Calculated properties

[MACE-MPA-0 (machine-learned potential)] NbNi3 (space group Pm-3m): atomic volume = 13 A^3/atom [expt.: NbNi3 (Pmmn): volume 12.44 Å³/atom (diffraction)]
[PBE] NiAl3 (space group #166) (remark: doubtful): DOS within ~0.2 eV of EF = 0.288 states/eV per atom
[PBE+D3(BJ)] SnPt2Se6 (space group P-3m1), on the lattice of SnPt2S6: mean nearest-neighbour (NN) spacing = 2.540 angstrom, mean distance d_avg of the 3 nearest atoms from the Se site = 2.542 angstrom
[PET-MAD-S 1.6 (machine-learned potential)] ordered InP0.5Sb0.5 (space group #160), external pressure of 8 GPa: frequency of the lowest Γ-point optical mode (negative values denote imaginary frequencies) = 29.65 1/cm
[PBE] PbSnHfTiO6 (space group F-43m), at 6 GPa: calculated direct band gap = 2.107 eV
[PBE] ordered Ga0.5Al1.5O3 (space group #8), (100) biaxial strain, ε = +2%: atomic volume = 10 A^3/atom
[r2SCAN] AuGa (space group #62): atomic volume = 18 A^3/atom [expt.: volume 17.14 Å³/atom (diffraction)]
[r2SCAN] cubic AlPt3: DOS within ~0.2 eV of EF = 0.651 states/eV per atom, mean Fermi speed = 4.017 10⁵ m/s
[PBE] AuPb2Sn2 (space group #41): unit-cell parameter a = 6.942 angstrom, b = 6.821 angstrom, c = 11.97 angstrom, density = 9.948 g/cm3, mean nearest-neighbour (NN) spacing = 2.945 angstrom
[PET-MAD-S 1.6 (machine-learned potential)] ordered In0.25Ga0.25Al0.5N (space group #156): E_f = -0.9 eV/atom
[revPBE] monoclinic AlNbO4 (space group C2/m), +2.4% uniaxial strain along [100]: E(ε) − E(0) = 4.146 meV per atom, axial stress under uniaxial loading (tensile positive) = 4.415 GPa
[PET-OMat-S (machine-learned potential)] PdCo7 (space group #69): VRH shear modulus G = 85.32 GPa, E_Hill = 220.6 GPa, ν_VRH = 0.293, longitudinal sound speed in the polycrystalline material = 5.577 km s⁻¹, polycrystalline transverse sound velocity = 3.019 km s⁻¹, Debye temperature from elastic constants = 444.3 K
[PET-OMat-S (machine-learned potential)] Ru3Nb3CN5 (space group P4mm): E_f = -0.2 eV/atom
[PBEsol0] GaTaCl8 (space group #3): calculated direct band gap = 4.692 eV
[optB88-vdW] HfZr2GeO8 (space group #115), external pressure of 2.5 GPa: calculated direct band gap = 1.061 eV
[r2SCAN] InGa2N3 (space group Imm2): VRH shear modulus G = 88.38 GPa, E_Hill = 226.8 GPa, ν_VRH = 0.283, empirically predicted hardness HV = 13.35 GPa, longitudinal sound speed in the polycrystalline material = 6.714 km s⁻¹
[HSE06@PBE] PdTe2, 2D sheet, in-plane strain: -1%, biaxial: calculated direct band gap = 1.903 eV
[PBEsol] Ti3GeO8 (space group #5): mean distance d_avg of the 4 nearest atoms from the Ti site = 1.802 angstrom
[PBEsol] Mn3Al (space group #139), constrained to the Mn3Ga lattice: mean nearest-neighbour (NN) spacing = 2.548 angstrom, mean distance d_avg of the 12 nearest atoms from the Al site = 2.578 angstrom
[WC] In4Ga3As7 (space group R3m), R3m order with 43% unlike pairs (remark: doubtful: it includes the strain energy of another functional's geometry): total energy with respect to the R3m configuration with 29% unlike-atom pairs = 0.500 meV per atom
[PBEsol] Pb2HfNbO6 (space group #123): atomic volume = 14 A^3/atom
[optB86b-vdW+U] ZnCr2O4 (space group Fd-3m), -2.4% biaxial strain in the (001) plane (remark: not the ground state): largest local magnetic moment (spin contribution) = 2.924 Bohr magnetons
[PET-OMat-S (machine-learned potential)] NiSi (space group #216): relative energy E_rel (reference: Pmmn structure) = 694.7 meV per atom
[rev-vdW-DF2] GeO (space group #62): atomic volume = 16 A^3/atom
[vdW-DF2] ordered Mg0.75Hg0.25S0.25Te0.75 (space group #25), uniaxial [100] strain of +0.5%: me* = 0.16 m_e
[CHGNet 0.3.0 (machine-learned potential)] NaYAsBr (space group P4/mmm), -1% biaxial strain in the (001) plane (remark: without LO-TO splitting): top zone-centre optical mode = 154 1/cm
[GFN1-xTB (tight binding)] anatase TiO2 (space group #141), +3% (001) biaxial strain, out-of-plane dimension fixed: E(ε) − E(0) = 18.56 meV per atom, average in-plane stress (tensile positive) = 8.887 GPa
[HSE06@PBE] ordered W0.5Mo0.5S0.5Te1.5 (space group #156), uniaxial [1-100] strain of -1%: calculated E_gap = 0.9 eV
[MEAM (force field)] hcp Rh (space group #194), uniaxial [11-20] strain of +2.4%: atomic volume = 14 A^3/atom [expt.: unstrained Rh (Fm-3m): volume 13.75 Å³/atom (diffraction)]
[RPBE] zinc-blende GaSb (space group F-43m), -4.5% biaxial strain in the (111) plane: atomic volume = 29 A^3/atom
[PBEsol] rutile-type SiO2, external pressure of 4 GPa (remark: without LO-TO splitting): top zone-centre optical mode = 943 1/cm [expt.: SiO2 (rutile (stishovite), P42/mnm) at ambient pressure: highest zone-centre phonon 967 cm⁻¹ (Raman scattering)]
[PBE] YRu4Al8 (space group #139): DOS within ~0.4 eV of EF = 0.711 states/eV per atom